compound  space group  case  method  remark  result  lab value
SnMnCaO4  Imma, orthorhombic  -  DFT (LDA)  -  V/N 13 Å³ per atom  -
Bi2SbTe3  P-3m1, trigonal  -  DFT-r2SCAN  -  calculated bandgap 0.0 eV  -
Al3As2Sb  P3m1, trigonal  -  DFT-r2SCAN  -  V/N 25 Å³ per atom  -
Mo6W  Fmmm, orthorhombic  -  r2SCAN+rVV10  -  DOS within ~0.2 eV of E_F 0.518 states/eV per atom  -
VSSe  P63mc, hexagonal  cell parameters taken from SnSSe  DFT (LDA)  -  net magnetic moment μ 0.4 μ_B/atom  -
Ga2PAs  Cm  -  GW (G0W0 from PBE)  -  calculated minimum vertical band gap 1.921 eV  GaP0.5As0.5 (alloy, F-43m): smallest direct gap 2.04 eV (polycrystal, 1e+17 carriers per cm³, 300 K, electroreflectance)
CrTiLa2O7  Cmc21, orthorhombic  -  PBE+U  -  a 3.987 angstrom; cell length b 25.35 angstrom; c lattice constant 5.501 angstrom  -
Ba2OCl2  Cmmm, orthorhombic  -  HSE06@PBE  -  calculated minimum vertical band gap 4.807 eV  -
V2ZrSSe5  P3m1, trigonal  (0001)-plane biaxial strain: -3.6%, cell clamped out of plane  DFT (LDA)  -  DOS within ~0.2 eV of E_F 0.664 states/eV per atom; spin polarisation near the Fermi level -0.01 %; largest on-site spin moment 0.174 μ_B  -
lacunar spinel AlMo4S8  F-43m, cubic  4.5 GPa  DFT-HSE06  -  largest on-site spin moment 0.229 μ_B  -
BiPtMn  P42/mmc, tetragonal  -  MACE-MPA-0 (machine-learned potential)  -  bulk elastic modulus 86 GPa  -
CsCl-type CoSi  Pm-3m  -  DFT-HSE06  -  largest on-site spin moment 1.017 μ_B  -
TaLiP3O10H  C2, monoclinic  -  DFT-PBE  doubtful: it includes the strain energy of another functional's geometry  formation energy per atom -2.0 eV per atom  -
ZnS  P3m1  -  DFT (LDA)  doubtful: it includes the strain energy of another functional's geometry  energy relative to the P63/mmc phase 69.73 meV atom⁻¹  -
ordered Mg0.5Cd0.5GeO3  R3, rhombohedral  -  PET-MAD-S 1.6 (machine-learned potential)  -  V/N 10 Å³ per atom  -
Al6TaTi  P4/mmm, tetragonal  biaxially strained by -1% in the (001) plane  DFT-PBE  -  out-of-plane strain normal to (001) 0.391 %  -
hexagonal gadolinium(III) oxide  -  uniaxially strained by +2.4% along [0001]  DFT-PBE  -  largest on-site spin moment 6.773 μ_B; E_strain 2.692 meV atom⁻¹; σ (uniaxial, tension positive) 2.733 GPa  -
CuAl  R-3m, rhombohedral  -  DFT-PBEsol  -  V/N 13 Å³ per atom  CuAl (C2/m): volume 14.03 Å³/atom (diffraction)
Ba2SbI  P4/mmm, tetragonal  biaxially strained by +1.6% in the (001) plane  revPBE+D3(BJ)  -  V/N 45 Å³ per atom  -
lutetium orthoniobate (LuNbO4)  Cmmm, orthorhombic  -  DFT-PBE  -  V/N 13 Å³ per atom  -
Al6Cu4CoRu  P2/m, monoclinic  3 GPa  DFT-PBEsol  -  a 4.859 angstrom; cell length b 4.674 angstrom; c lattice constant 7.003 angstrom; D_calc 6.019 g/cm³; average distance from each atom to its closest neighbor 2.461 angstrom; d_min(Al–first shell) 2.353 angstrom  -
Ni2TbSb2  P4/nmm, tetragonal  -  DFT-PBE  -  V/N 20 Å³ per atom  -
2H-molybdenum(IV) selenide  P63/mmc, hexagonal  1 GPa  DFT (LDA)  -  G_VRH 43.65 GPa; isotropic Young's modulus in the Voigt–Reuss–Hill (VRH) scheme 106.2 GPa; elastic stiffness c11 200.5 GPa; elastic stiffness c12 48.66 GPa; elastic stiffness c13 19.08 GPa  MoSe2 (P63/mmc) at ambient pressure: C11 191 GPa (single crystal, micro-Brillouin light scattering), C12 49 GPa (single crystal, micro-Brillouin light scattering)
ordered In0.25Ga0.25Al0.5P  Cm, monoclinic  -  HSE06@PBE  -  calculated bandgap 2.1 eV  -